| Crystal | Symmetry | System | Method | Result | experiment |
|---|---|---|---|---|---|
| EuSiF6 | R-3m | gap: HSE06, wavelength: 589, thickness: 500 | an independent-particle absorption spectrum (r²SCAN, shifted to HSE06's gap) | calculated absorption onset offset E$_{onset}$ − E$_g$ 1.01 eV; variation of the optical absorption onset with polarisation 0.08 eV; absorption coefficient at 589 nm 0.00 per μm; photovoltaic efficiency limit for an absorber thickness of 500 nm 0.0 %; refractive index at 589 nm 1.50; birefringence Δn at 589 nm 0.017 | - |
| tetragonal MgHg$_2$ | I4/mmm, No. 139 | compare: mixture | RPBE | V$_0$ (RPBE) 24.10 Å^3/atom; RPBE enthalpy of formation ΔH$_f$ at 0 K 0.076 eV atom⁻¹ | volume 21.60 Å³/atom (diffraction), formation enthalpy -60.5 kJ/mol (298 K, Knudsen effusion mass spectrometry) |
| cubic LuVOs$_2$ | Pm-3m, No. 221 | - | r2SCAN | modulus of elasticity in shear 95 GPa; Young modulus 248 GPa | - |
| hexagonal ordered ZrBr$_{1.5}$Cl$_{0.5}$ | P-6m2, No. 187 | - | r²SCAN+rVV10 | total magnetic moment per atom 0.00 μB per atom | - |
| orthorhombic ZnBe$_2$N$_2$ | Immm, No. 71 | - | BEEF-vdW | theoretical density 4.02 g/cm^3 | - |
| distorted trirutile CrTa$_2$O$_6$ | - | transition: Néel | r²SCAN+U fit to orders, Monte Carlo | T_N from exchange constants fitted to spin-configuration energies 28 K | Néel temperature 10.3 K (by neutron diffraction, on a powder) |
| triclinic Fe$_5$Ga$_3$O$_{12}$ | P1, No. 1 | - | PBE | average volume per atom 10.2 Å^3/atom | - |
| monoclinic Ba$_2$AcBiO$_6$ | Pc, No. 7 | - | r2SCAN | total magnetic moment per atom 0.00 μB per atom | - |